DFT results

r2SCAN+rVV10 gives orthorhombic LiSiB₆ (Cmce) a formation energy of -0.2 eV per atom. r2SCAN gives cubic CsCu₃S₃ (Pm3̄n) a formation energy of -0.6 eV per atom. r2SCAN predicts that Mo2Si (I4/mcm) has a formation energy of -0.3 eV per atom. r2SCAN+rVV10 predicts that cubic NaLi₂Bi (Fm3̄m) has a formation energy of -0.6 eV per atom. r2SCAN+rVV10 gives orthorhombic chlorine trifluoride (Pnma) a formation energy of -0.7 eV per atom. HSEsol predicts that orthorhombic AuSi₂P₃ (Cmc2₁) has a formation energy of -0.2 eV per atom. r2SCAN gives orthorhombic potassium triselenide (Cmce) a formation energy of -0.9 eV per atom. r2SCAN predicts that monoclinic Ti₄Nb₂GaAlH₂ (C2) has a formation energy of -0.4 eV per atom. r2SCAN predicts that rhombohedral In₆Se₃S₄ (R3) has a formation energy of -0.6 eV per atom. HSE06+D3 gives orthorhombic indium monosulfide a formation energy of -0.7 eV per atom. When it is measured, the formation enthalpy is -133.9 kJ/mol (298 K). r2SCAN predicts that triclinic Ga₂OF₄ (P1̄) has a formation energy of -2.7 eV per atom. r2SCAN+rVV10 gives Tl2PbS2 (R-3m) a formation energy of -0.5 eV per atom. r2SCAN+D4 gives trigonal Ta₄C₃S₂ (P3̄m1) a formation energy of -0.9 eV per atom. r2SCAN+rVV10 gives hexagonal diarsenic trisulfide (P6₃) a formation energy of -0.1 eV per atom. Measurements on As2S3 (P21/c) find a formation enthalpy of -91.61 kJ/mol (298 K, fluorine bomb calorimetry). r2SCAN gives cubic Ta₄Pt₅Ga₄ (P4̄3m) a formation energy of -0.5 eV per atom. r2SCAN predicts that orthorhombic TaNb₃C₄ (Cmmm) has a formation energy of -0.7 eV per atom. r2SCAN predicts that BaMg2WN4 (I-42m) has a formation energy of -1.0 eV per atom. r2SCAN+U predicts that cubic mercury ferrite (Fd3̄m) has a formation energy of -1.3 eV per atom. r2SCAN+rVV10 predicts that orthorhombic Cs₂NaInSb₂ (Ibam) has a formation energy of -0.7 eV per atom. r2SCAN+U predicts that monoclinic WO₂F (C2/c) has a formation energy of -2.3 eV per atom. r2SCAN gives triclinic Zr₈O₁₅ (P1) a formation energy of -3.6 eV per atom. PBEsol gives rhombohedral Na₂Zn₁₇ (R3̄m) a formation energy of 0.0 eV per atom. HSE06 gives triclinic Bi₇Mg₅SiB₁₅O₄₀ (P1) a formation energy of -2.2 eV per atom. r2SCAN predicts that trigonal ZnGa₄ON₄ (P3m1) has a formation energy of -0.8 eV per atom. LDA predicts that hexagonal molybdenum(IV) sulfide (P6₃/mmc) has a formation energy of -1.0 eV per atom. In experiments on it, the formation enthalpy is -64.96 kcal/mol. r2SCAN+rVV10 gives monoclinic Cs₂Cd₅SnSe₈ (Cc) a formation energy of -0.9 eV per atom. r2SCAN+rVV10 predicts that monoclinic CuGeAsTe (P2₁/c) has a formation energy of 0.0 eV per atom. r2SCAN+rVV10 gives tetradymite-type Sb₂Te₂Se a formation energy of -0.2 eV per atom. r2SCAN predicts that cubic Co₃Ni (Pm3̄m) has a formation energy of 0.0 eV per atom. r2SCAN+rVV10 gives orthorhombic TmAsS (Pnma) a formation energy of -1.8 eV per atom. r2SCAN+rVV10 gives cubic HgTe₂ (Pa3̄) a formation energy of 0.0 eV per atom. r2SCAN+rVV10 gives cubic CoNiGa₂ (Fm3̄m) a formation energy of -0.3 eV per atom.